TiHfCP (space group P4/mmm) / LDA / volume: 13.7 Å³/atom
B1 MgSe, ε_[110] = -1.5%, uniaxial / PBEsol / volume: 20.1 Å³/atom
ordered AlP0.5As0.5 (space group P3m1) / PBEsol / volume: 21.6 Å³/atom
KInSe2 (space group I4/mcm) / LDA / volume: 25.9 Å³/atom; vs experiment: KInSe2 (C2/c): volume 31.17 Å³/atom (diffraction)